[DFT-r2SCAN] CoTaB2 (space group Pnma): density = 11.56 g/cm³, E_coh per atom = 6.88 eV atom⁻¹, N(EF) = 0.33 per eV per atom
[r²SCAN+rVV10] TlNi2Ti4 (space group I4/mmm): theoretical electronic band gap = 0.0 eV
[r²SCAN+rVV10] Bi2AcO4I (space group P4/mmm): enthalpy of formation = -2.1 eV atom⁻¹
[DFT-r2SCAN] Pb3IrLa5 (space group P63/mcm): magnetization M = 0.0 μB/atom
[r²SCAN+rVV10] VFe2NaS4 (space group Cm): enthalpy of formation = -0.9 eV atom⁻¹
[DFT-PBE] HgF2 (mercury difluoride) (space group P-62m): volume per atom = 14 Å³ per atom; vs experiment: HgF2 (Fm-3m): volume 14.17 Å³/atom (diffraction)
[DFT-r2SCAN] LaTe2 (lanthanum ditelluride) (space group P4/nmm): volume per atom = 32 Å³ per atom; vs experiment: volume 31.74 Å³/atom (diffraction)
[DFT-r2SCAN] Sn4AgNa4 (space group I41/a): magnetization M = 0.0 μB/atom
[DFT-r2SCAN] LaSbSe (space group P21/m), no spin: density = 6.63 g/cm³, E_coh per atom = 4.75 eV atom⁻¹, N(EF) = 0.019 per eV per atom
[DFT-r2SCAN] GaFeLi2O4 (space group Pmn21): magnetization M = 0.0 μB/atom
[DFT-r2SCAN] SnGe2P4 (space group I-4): magnetization M = 0.0 μB/atom
[DFT-PBE] MnCs3Br5 (space group I4/mcm): density = 3.70 g/cm³, E_hull (compound itself excluded from the hull) = 0 meV atom⁻¹, E_coh per atom = 2.95 eV atom⁻¹; vs experiment: density 3.95 g/cm³ (Cs3CoCl5 type, X-ray density, X-ray powder diffraction)
[r²SCAN+rVV10] TaLi2CsS4 (space group Ama2): theoretical electronic band gap = 3.1 eV
[HSEsol] Na3PSe4 (space group P-43m): magnetization M = 0.0 μB/atom
[DFT-r2SCAN] Ir7Ca4Ge6 (space group Im-3m): magnetization M = 0.0 μB/atom
[DFT-PBE] GaNb6Zr3 (space group P4mm): volume per atom = 19 Å³ per atom
[G₀W₀@r²SCAN, before the exciton] MgZnS2 (space group I-42d): theoretical G₀W₀ quasiparticle gap (excitonic effects neglected) = 4.55 eV
[HSEsol] Cs2SiP2 (space group Ibam): theoretical electronic band gap = 2.0 eV
[G₀W₀@r²SCAN, before the exciton] SnCdSeBr2 (space group Cmcm): theoretical G₀W₀ quasiparticle gap (excitonic effects neglected) = 3.28 eV
[DFT-HSE06] FeOF (space group Pca21): theoretical smallest valence-to-conduction band separation at the same k-point = 4.07 eV
[DFT-r2SCAN] Cu3Zr5 (space group P63/mcm): maximum local magnetic moment = 0.19 μB, μ0M = 0.11 T, magnitude of the spin polarisation of the Fermi-level density of states = 7 %, ferromagnetic stabilization energy relative to the lowest competing magnetic order = 4 meV per magnetic atom
[r²SCAN+rVV10] CuAu-ordered AgInSe2 (space group P-4m2): magnetization M = 0.0 μB/atom
[r²SCAN+rVV10] Mn3Br8 (space group R-3m): volume per atom = 27 Å³ per atom
[DFT-r2SCAN] Pt3ZnO6 (space group Cmmm): magnetization M = 0.0 μB/atom
[DFT-r2SCAN] Mg2C (magnesium methanide) (space group Fm-3m), no spin: volume per atom = 13 Å³ per atom
[r²SCAN+U] VZnLa2O6 (space group P21/c): volume per atom = 12 Å³ per atom
[DFT-HSE06] AgI (silver monoiodide) (space group P63/mmc): theoretical smallest valence-to-conduction band separation at the same k-point = 1.48 eV; vs experiment: AgI (P63mc): band gap 2.8 eV
[LDA against the same mixture] KO3 (potassium ozonide) (space group I4/mcm), compare: mixture: formation energy with respect to competing phases (LDA) = 29 meV atom⁻¹
[PBEsol+DMFT at 600 K] zincblende cobaltous oxide (space group F-43m), double counting: following, kelvin: 600: magnetic-ion share of the DMFT DOS at the gap edge where that share is smaller (0 if gapless or if a wide band sets the gap) = 0.0 %, average long-lived magnetic moment of the Co atoms from DMFT = 2.8 μB
[r²SCAN+rVV10] Th2Se3S (space group Pmn21): rigidity modulus = 38.5 GPa, modulus of elasticity = 102 GPa
[r²SCAN+U] Mn9O8Br2 (space group P-4m2): enthalpy of formation = -1.8 eV atom⁻¹
[r²SCAN+rVV10] Ba4PbBr10 (space group Immm): magnetization M = 0.0 μB/atom